Simulation summary

With r2SCAN+rVV10, we obtain for chalcopyrite-type ZnSnSb2 a shear elastic modulus of 27.2 GPa, an elastic modulus (E) of 69.0 GPa, a lateral contraction ratio ν of 0.27, a calculated density of 5.72 g/cm³, a bulk modulus −V(∂P/∂V) of 50.1 GPa and an AU of 0.56. In experiments on it, the density is 5.752 g/cm³ (chalcopyrite, X-ray) and the bulk modulus is 52.6 GPa (polycrystal, from pulse-echo speeds of sound extrapolated to zero porosity).

Calculations on FeTeSe (space group Pmn2_1) with r²SCAN yield an E_form of -0.16 eV per atom.

With r²SCAN, we obtain for Sr2RuInN (space group P4/mmm) a bulk modulus K of 69 GPa.

Calculations on Zr4Zn3 (space group P6/mmm) with r²SCAN yield an E_form of -0.26 eV per atom.

With r2SCAN+rVV10, we obtain for bcc Sb a CIE L* of 94, an a* (CIELAB colour) of 1, a CIELAB b* of -1 and a CIELAB chroma of 1.

Calculations on Ag2IrO5 (space group C2/c) with r²SCAN yield a plasma frequency ωp of 2.55 eV, a Fermi velocity vF (rms) of 2.72 ×10⁵ m/s, an interconnect figure of merit ρλ of 22.5 ×10⁻¹⁶ Ω m², a smallest principal plasma frequency of 1.02 eV, a highest plasma frequency ωp in any direction of 3.20 eV and a product of bulk resistivity and mean free path (ρ0λ) along the optimal axis of 14.8 ×10⁻¹⁶ Ω m².

With r²SCAN, we obtain for K3ErSi3O8(OH)2 (space group Pnma) an electric field gradient Vzz at H of 2.63 ×10²¹ V/m², a hydrogen electric field gradient (EFG) asymmetry parameter of 0.07, a size of the H NMR quadrupolar coupling CQ of 0.182 MHz and a highest pure quadrupole resonance frequency of hydrogen of 0.139 MHz.

With HSE, we obtain for CeHIBr (space group P-3m1) a calculated electronic band gap of 3.82 eV.

Calculations on Mg6In5Bi (space group Immm) with r²SCAN yield an average Bader charge of Mg of 1.41 e, an average Bader charge of In of -1.37 e and an average Bader charge of Bi of -1.63 e.

With r2SCAN+rVV10, we obtain for La2RhTe (space group P2_1/m) an E_form of -1.25 eV per atom.

With r²SCAN, we obtain for the 99Ru Mössbauer spectrum of Y2RuAu (space group P4/mmm) a ruthenium isomer shift referenced to metallic ruthenium of -0.13 mm/s, a quadrupolar coupling constant at the Ru nucleus of -0.52 mm/s, an electric field gradient Vzz at Ru of -6.68 ×10²¹ V/m² and a ruthenium electric field gradient (EFG) asymmetry parameter of 0.00.

Calculations on La4SnS3 (space group I4/mmm) with r2SCAN+rVV10 yield a bare conduction-electron plasma energy Ep of 3.57 eV, a lowest unscreened intraband plasma energy over electric-field directions of 3.33 eV, an energy of the lowest-lying plasmon of 12.02 eV, a solar absorptivity of the opaque material of 59 %, a daylight transmission at 10 nm thickness of 51 % and a spectral extent of optical hyperbolicity of 0.00 eV.